Formula  Space group  Case  Functional  Calculated Eg [eV]  measured
GaAl2In9Se12  P31m, No. 157  -  B3LYP  1.7  -
C  R-3m, No. 166  two-dimensional structure, 1-layer-thick film  vdW-DF-cx  0.0  C (graphene, P6/mmm): band gap = 0.26 eV (monolayer, film, epitaxial graphene on SiC, substrate-induced gap)
Pb3HgSeTe3  Amm2  -  DFT-LDA  0.0  -
rhombohedral TiBaO3  R3m, No. 160  -  HSE  3.6  TiBaO3 (P4mm): band gap = 3.1 eV (undoped, approximate)
CdBr2  -  two-dimensional structure  vdW-DF-cx  3.6  -
SnPb4S5(100)  I4/mmm, No. 139  8.5 Å thick film  GGA-PBE  1.2  bulk Pb0.8Sn0.2S (alloy, Pnma): band gap = 1.22 eV (295 K, diffuse reflectance)
Cd7Ag  Fm-3m  -  SCAN  0.0  -
CaFeCoAs2  I-4m2  -  GGA-PBE  0.0  -
CuNa2F4(010)  P21/c, No. 14  9.2 Å thick film  GGA-PBEsol  1.1  -
BN  P-6m2, No. 187  two-dimensional structure, 2L  HSE06@PBE  5.7  BN (P-6m2): optical gap = 5.83 eV (film, 1 layer, UV-vis absorption)
MgSiO3  C2/m, No. 12  -  PBE0@PBE  7.3  MgSiO3 (enstatite, Pbca): band gap = 8.8 eV (300 K, normal-incidence specular reflectance)
CuPt-ordered GaAlAs2  R3m  -  HSE06@PBE  1.6  -